PBEsol gives Sc2Ta2BC2 (#1) an atomic volume of 13.7 Å³ per atom.

optB86b-vdW predicts that La2AlSi2 (#71) has a DOS within ~0.2 eV of EF of 0.760 states/eV per atom.

r2SCAN gives Au2SnBi (#164) an atomic volume of 24.5 Å³ per atom.

PBEsol gives PtCuAl6 (#123) (at 6 GPa) an atomic volume of 14.3 Å³ per atom.

PBEsol gives Cs2SrZn2S4 (#12) an E_f of -1.28 eV atom⁻¹.

r2SCAN+D3(BJ) gives Ti3PtS8 (#166) an atomic volume of 19.5 Å³ per atom.

PBEsol gives LaZnPb (P63mc) an atomic volume of 25.7 Å³ per atom.

As measured, unstrained LiO (P63/mmc) has a volume of 8.47 Å³/atom (diffraction). r2SCAN gives Föppl-structure LiO (-1.5% uniaxial strain along [1-100]) an atomic volume of 7.8 Å³ per atom.

PBEsol gives In2Al3N3P2 (#160) (on the lattice of Ga2Al3N3P2) a reflectance R at λ = 589 nm of 19.19 %, a n at 589 nm of 2.526, a k at 589 nm of 0.265, a n at 193 nm of 2.021 and a k at 193 nm of 2.151.

LDA gives Ag (#225) (+0.75% biaxial strain in the (110) plane) a DOS within ~0.2 eV of EF of 0.272 states/eV per atom and a mean magnitude of the group velocity on the Fermi surface of 13.98 10⁵ m/s.

r2SCAN predicts that TaCo2 (Fd-3m) (+1.5% biaxial strain in the (001) plane) has a magnetization M of 1.06 μB per atom.

MACE-MPA-0 (machine-learned potential) predicts that CoIn2 (#70) (-0.75% uniaxial strain along [001]) has an E_strained − E_unstrained of 0.456 meV atom⁻¹ and a uniaxial tensile stress (negative in compression) of -1.061 GPa.

PBEsol predicts that Ga4SbBi3 (#160) (+1.12% shear strain between [1-100] and [0001]) has a DOS within ~0.2 eV of EF of 0.083 states/eV per atom, an E_strained − E_unstrained of 0.240 meV atom⁻¹ and a shear stress σs of 0.222 GPa.

r2SCAN predicts that ScIn2Al2As5 (#160) has a density of 4.467 g cm⁻³, a mean nearest-neighbour (NN) spacing of 2.537 angstrom, a unit cell dimension a of 4.184 angstrom, a length of lattice vector c of 103.4 angstrom and a ⟨dNN⟩ (As site, 4-fold coordination) of 2.572 angstrom.

PBEsol predicts that Ni2Ru2Al5Si3 (#42) has an atomic volume of 14.7 Å³ per atom.

LDA predicts that RhCo2 (#227) has an E_f of 0.12 eV atom⁻¹.

PBEsol predicts that CrCu7 (#225) has a bulk modulus K of 158 GPa.

When unstrained ZrS3 (P21/m) is measured, the band gap is 2.0 eV (roughly, at an unstated temperature). SCAN0 gives ZrS3 (#11) (-2.25% uniaxial strain along [001]) a calculated energy gap of 2.93 eV.

mTASK predicts that MnP-type PdSi (Pnma) (+1.5% uniaxial strain along [010]) has a DOS within ~0.2 eV of EF of 0.201 states/eV per atom.

r2SCAN predicts that Ag3P11 (#8) has a calculated min. direct gap of 1.404 eV.

PBEsol gives SiO2 (#182) an orientationally averaged effective hole mass (harmonic average) of 1.667 m₀.

AM05 predicts that TiPd2 (I4/mmm) (at 10 GPa) has an atomic volume of 14.2 Å³ per atom.

PBEsol predicts that Pd2Pt6Ga (#44) has an E_f of -0.23 eV atom⁻¹.

HISS+SOC gives Sn3Ti3CoSeS (#174) an atomic volume of 18.2 Å³ per atom.

Experiment gives ZrTe2 (P-3m1) a density of 6.38 g/cm³. r2SCAN+D3(BJ) gives ZrTe2 (#166) a density of 6.003 g cm⁻³, a mean nearest-neighbour (NN) spacing of 2.904 angstrom, a unit cell dimension a of 3.984 angstrom, a length of lattice vector c of 20.91 angstrom and a ⟨dNN⟩ (Te site, 3-fold coordination) of 2.904 angstrom.

HSEsol gives InScPt2Ga2 (P-3m1) a DOS within ~0.2 eV of EF of 0.331 states/eV per atom.

PBEsol gives FePt4PdAs (#123) (on the lattice of FePt4PdP) a mean nearest-neighbour (NN) spacing of 2.536 angstrom and a ⟨dNN⟩ (As site, 8-fold coordination) of 2.478 angstrom.

r2SCAN+D3(BJ)-ATM gives Sc3Hf2N4 (#166) an atomic volume of 12.8 Å³ per atom.

HISS gives BaZrN2 (R-3m) a lowest zone-center optical phonon frequency (negative if imaginary) of 18.91 1/cm.

PBEsol gives VFeGaC (#164) a bulk modulus K of 197 GPa.

PBEsol predicts that K2SiAsP (#46) has an E_f of -0.47 eV atom⁻¹.

GLLB-SC gives BeZn3Se4 (P-43m) (+3% uniaxial strain along [001]) an effective mass of electrons of 0.15 m₀.